Simulation summary

1. rhombohedral Sb: r2SCAN lowest zone-center optical phonon frequency (negative if imaginary) 112.5 cm-1
2. InGa2SbAs2 (space group P3m1): MACE-MPA-0 (machine-learned potential) V/N 27.9 Å³/atom
3. PtAgCu4 (space group Pm), +1% biaxial strain in the (001) plane, other dimensions held: PBEsol DOS within ~0.2 eV of EF 0.293 states/eV per atom, ΔE vs. the undeformed cell 2.810 meV per atom, direction-averaged in-plane stress σip (positive for tension) 3.798 GPa
4. ordered GaTe0.75S0.25 (space group P3m1), biaxially strained by -1% in the (0001) plane: PBE0@PBE calculated min. direct gap 1.443 eV
5. CsI (space group Fm-3m), -3% biaxial strain in the (001) plane: PBEsol effective mass of electrons 0.33 m_0; vs experiment: unstrained CsI (CsCl type, Pm-3m): electron mass 0.96 m_e (polaron mass)
6. ordered PdSe0.5Te0.5, ultrathin sheet, in the Ni2SeTe lattice: AM05 (remark: doubtful) work function φ 4.96 eV
7. CaCrCl5 (space group C2/c): PBEsol formation energy per atom -1.62 eV atom⁻¹
8. Co6HgSn (space group R-3m): WC total magnetic moment per atom 1.05 μB/atom
9. Cu2GePAs (space group P4mm), in the Cu2PbPAs lattice: LDA calculated bandgap energy 0.00 eV
10. K2CaC2O6 (space group R-3m), biaxially strained by +3% in the (0001) plane: mBJ effective mass of electrons 1.38 m_0
11. vacancy-ordered double perovskite Cs2HfI6: r2SCAN V/N 45.7 Å³/atom; vs experiment: volume 43.46 Å³/atom (diffraction)
12. VNbO4 (space group P21/c): PBE DOS within ~0.4 eV of EF 0.411 states/eV per atom, spin polarisation near the Fermi level 77.48 %, highest spin magnetic moment among all atomic sites 1.623 μ_B
13. BeIn2P2S (space group P-6m2): SevenNet-0 (machine-learned potential) formation energy per atom -0.06 eV atom⁻¹
14. TaVO5 (space group P21/m), +3.38% shear, axes [010] and [001]: SevenNet-l3i5 (machine-learned potential) ΔE vs. the undeformed cell 1.088 meV per atom, stress in shear 0.777 GPa
15. K2MgH4 (space group I4/mmm): AM05 static k value 8.0
16. PbSi6C7 (space group R3m), biaxially strained by -0.5% in the (0001) plane: RPBE DOS within ~0.4 eV of EF 0.034 states/eV per atom